| formula | space group | system | theory | remark | maximum local spin moment [μB] | expt. |
|---|---|---|---|---|---|---|
| sodium trivanadate | P2₁/m | - | PBE+U | - | 0.000 | - |
| Fe₆PtO₈ | C2/m | - | r²SCAN | - | 3.640 | - |
| TiV₄CuBi₂ | I4/mcm | - | GGA-PBE | - | 1.130 | - |
| Ba₂MnMoO₆ | Fm3̄m | +4.5% biaxial strain in the (001) plane | HSE06 | - | 4.477 | unstrained Ba2MnMoO6 (Fm-3m): ordered moment 3.87 μB (for Mn, 1.5 K, neutron powder diffraction) |
| sodium thiochromite | P3̄m1 | - | HSEsol | - | 3.090 | NaCrS2 (R-3m): ordered moment 2.48 μB (for Cr, powder neutron diffraction) |
| RuAg | P-6m2 | - | WC | doubtful | 0.482 | - |
| Mo₄Mn₂B | Fd3̄m | - | GGA-PBE | - | 1.560 | - |
| GdCu2Sn2 | P4/nmm | - | PBE+U | - | 6.940 | - |
| titanium(III) bromide | - | ultrathin sheet, +1.5% biaxial strain in its plane | MS2 | - | 0.902 | - |
| Li₂MoFe₃O₈ | Cmc2₁ | - | PBE+U | - | 4.270 | - |
| Mn2Ta2O7 | Fd-3m | spins ferromagnetic | HSE06 | - | 4.641 | - |
| CuGe₂Zn₃O₆ | P4mm | on the lattice of CuGe2Sn3O6 | GGA-PBE | - | 0.083 | - |